{"compound": "Tl2BaSnTe4", "space_group": "I-42m, no. 121", "method": "r2SCAN+rVV10", "density [g/cm³]": 6.95, "energy above competing phases [meV/atom]": 0, "cohesive energy [eV/atom]": 3.32}
{"compound": "Sc3C4", "space_group": "P4/mnc, no. 128", "method": "r²SCAN", "shear modulus [GPa]": 91, "Young's modulus [GPa]": 226}
{"compound": "Pd6Ag5Ga", "space_group": "Immm", "system": "(001) surface", "method": "r²SCAN", "work function [eV]": 4.66}
{"compound": "HfO2", "space_group": "Pca2_1, no. 29", "system": "interstitial H atom (H_i)", "method": "r²SCAN", "binding energy of one added H atom [eV]": -2.77, "volume that one added H atom takes up [Å³]": 1.7, "change of the cell's net moment with one H atom added [μB]": 1}
{"compound": "Be31FeO32", "space_group": "Fmm2, no. 42", "method": "r²SCAN", "energy of formation [eV/atom]": -2.88}
{"compound": "Ge2N3H", "space_group": "Cmc2_1, no. 36", "method": "a search for surface states (r2SCAN)", "theoretical reach of empty surface states into the gap [eV]": 0.28, "theoretical reach of filled surface states into the gap [eV]": 0.28, "theoretical part of the gap that surface states fill [eV]": 0.55}
{"compound": "Y2MgO (10-17) surface", "space_group": "R-3m, no. 166", "method": "r²SCAN", "work function [eV]": 3.06}
{"compound": "Mg2Al2O5", "space_group": "Ima2, no. 46", "method": "HSE", "theoretical band gap [eV]": 5.03}
{"compound": "Ba3GeO4", "space_group": "Pmn21", "system": "(310) surface", "method": "r²SCAN", "remark": "perhaps lowered by a distortion", "surface energy [J/m2]": 0.41}
{"compound": "Ga3AlO6", "space_group": "R-3, no. 148", "method": "r2SCAN+rVV10", "electrons' distance to the next band at their edge [eV]": 2.76, "holes' least distance to the next band, among the states near their edge [eV]": 0.02, "hole mass in the lightest direction [mₑ]": 2.29, "hole mass in the heaviest direction [mₑ]": 2.29, "distance from the holes' edge to the other spin's [eV]": 0.00, "holes' distance to the next band at their edge [eV]": 0.20}
{"compound": "Nb2Se2S", "space_group": "P21/m", "method": "r2SCAN+D4", "volume [Å³/atom]": 19.3}
{"compound": "CsAg2BiS3", "space_group": "P2_1/c, no. 14", "method": "G₀W₀@r2SCAN (with r2SCAN's spin-orbit coupling added)", "theoretical least direct gap by G0W0 with spin-orbit coupling [eV]": 1.45, "theoretical excess of the least direct gap over the band gap by G0W0 with spin-orbit coupling [eV]": 0.11}
{"compound": "Tb3Fe2Ni7", "space_group": "R-3m", "method": "r²SCAN", "bulk modulus [GPa]": 134}
{"compound": "Ni3RhSi4", "space_group": "P21/m", "system": "(110) surface, no spin", "method": "RPBE", "surface energy [J/m2]": 1.54}
{"compound": "Ta3AlC", "space_group": "Cmcm, no. 63", "system": "dilute Pd dopant", "method": "r²SCAN", "heat of solution of Pd [eV]": -0.06, "heat of solution of Pd at saturation [eV]": 1.68, "change of volume by one atom of Pd [Å³]": 0.9}
{"compound": "Fe2Zn", "space_group": "Cmcm, no. 63", "method": "r²SCAN", "net moment [μB/atom]": 1.73}
{"compound": "Ti5Nb2O14", "space_group": "P4_2/mnm, no. 136", "method": "r²SCAN", "energy of formation [eV/atom]": -3.16}
{"compound": "MnPt4Cu3", "space_group": "I4/mmm, no. 139", "method": "r²SCAN", "energy of formation [eV/atom]": -0.33}
{"compound": "Fe2NiB", "space_group": "I-4", "method": "r²SCAN", "volume [Å³/atom]": 9.7}
{"compound": "Cs2Hg3Se4", "space_group": "Ibam", "method": "r2SCAN+rVV10", "volume [Å³/atom]": 32.1}
{"compound": "Ba8Zr7WO24", "space_group": "Pm-3m, no. 221", "method": "r2SCAN0", "net moment [μB/atom]": 0.00}
{"compound": "Zr6Cr7", "space_group": "R-3m, no. 166", "method": "GGA-PBEsol", "net moment [μB/atom]": 0.00}
{"compound": "tetradymite-type Sb2Te2Se", "space_group": "R-3m", "method": "evGW0", "theoretical band gap [eV]": 0.39, "experiment": "band gap = 0.34 eV (296 K, optical transmission)"}
{"compound": "ZrNi4In", "space_group": "F-43m, no. 216", "method": "r2SCAN, from the Fermi surface", "mean plasma frequency [eV]": 3.13}
{"compound": "CaNiSi2O6", "space_group": "C2/c, no. 15", "method": "r2SCAN+U+rVV10", "volume [Å³/atom]": 10.8, "experiment": "volume = 10.88 Å³/atom (diffraction)"}
{"compound": "α-PtO2", "space_group": "P-3m1, no. 164", "system": "Cr dopant on a Pt site (Cr_Pt)", "method": "the study of a defect (r2SCAN+rVV10, against HSE06's band edges)", "defect's formation energy in mid-gap, under the growth that favours it [eV]": 1.06}
{"compound": "HoAu3 (001) surface", "space_group": "Pmmn, no. 59", "method": "r²SCAN", "work function [eV]": 4.31}
{"compound": "CaPdCu", "space_group": "Imma, no. 74", "method": "r2SCAN+rVV10", "density [g/cm³]": 6.67, "cohesive energy [eV/atom]": 4.07, "states at Fermi level [per eV per atom]": 0.277}
{"compound": "α-LiAlO2", "method": "r²SCAN", "depth of the self-trapped hole's level [eV]": 2.25, "hole self-trapping energy [eV]": 0.733}
{"compound": "CuAl2-type AgIn2", "method": "r2SCAN+rVV10", "volume [Å³/atom]": 21.9, "experiment": "volume = 22.17 Å³/atom (diffraction)"}
{"compound": "α-NaVO3", "method": "r²SCAN", "energy of formation [eV/atom]": -2.50, "experiment": "formation enthalpy = -1148 kJ/mol (298 K, Barin's thermochemical tables)"}
{"compound": "Sr2Pd4Zn5", "space_group": "Fmmm, no. 69", "method": "r²SCAN", "energy of formation [eV/atom]": -0.56}